Calculated properties

Crystal & Space group & System & Theory & Remark & Result & experimental value \\
\hline
MgPt3 & Pm-3m & (111) surface, 4.5 Å film & hybrid DFT (HSE06) & - & work function 4.8 eV & - \\
CuNiMo & P-6m2 & (11-20) slab, 6.1 Å thin film & EAM (force field) & - & surface energy 1.6 J/m² & - \\
TiIn2O3 & Pnma & (100) slab, 12.0 Å thin film & DFT (PBEsol) & - & surface energy 0.4 J/m² & - \\
CoSc2Mg2 & I4/mmm & (101) slab, 12.3 Å thin film & DFT (r2SCAN) & - & mean distance to the nearest neighbour 2.716 Å; distance between the film's outermost nuclei 11.95 Å; shortest distance between two atoms 2.344 Å & - \\
ordered SrS0.25Se0.75 & P2/c & neutral V_Sr (next to 1 S and 5 Se), 32-atom host supercell, chemical potentials taken from the elemental phases & MACE-MPA-0 (machine-learned potential) & - & formation energy 4.6 eV & - \\
CuPd2La2 & Immm & neutral V_Cu, 40-atom host supercell, chemical potentials taken from the elemental phases & MACE-MPA-0 (machine-learned potential) & - & formation energy 1.0 eV & - \\
TiTa2Mo3 & P4/mmm & neutral Ta vacancy, 24-atom cell, from the pure elements & DFT (r2SCAN) & - & formation energy 4.5 eV & - \\
Cs2SnBrClI2 & C2/m & - & hybrid DFT (HSE06) & - & energy of mixing from Cs2SnCl2I2 and Cs2SnBr2I2 in the I4/mmm structure 1.321 meV/atom & - \\
RuPbO3 & P2_1/m & - & rVV10 & - & hole mass (harmonic mean over directions) 0.560 m_e; shear modulus (Hill average) 37.62 GPa; Young's modulus (Hill average) 100.0 GPa; Poisson's ratio (Hill average) 0.330 & - \\
W2IrRh & I4/mmm & (100) surface, 9.7 Å film & BLYP & - & density of states within about 0.2 eV of the Fermi level 0.837 states/eV per atom & - \\
alpha-PtO2 & P-3m1 & - & r2SCAN+rVV10 & - & calculated band gap 1.6 eV & PtO2 (P-3m1): band gap = 1.8 eV (nanostructure, quoted from Jin et al.) \\
Au3K3As2 & R-3m & neutral V_As, 32-atom host supercell, chemical potentials taken from the elemental phases & PBEsol+D3(BJ) & doubtful: it includes the strain energy of another functional's geometry & formation energy 2.4 eV & - \\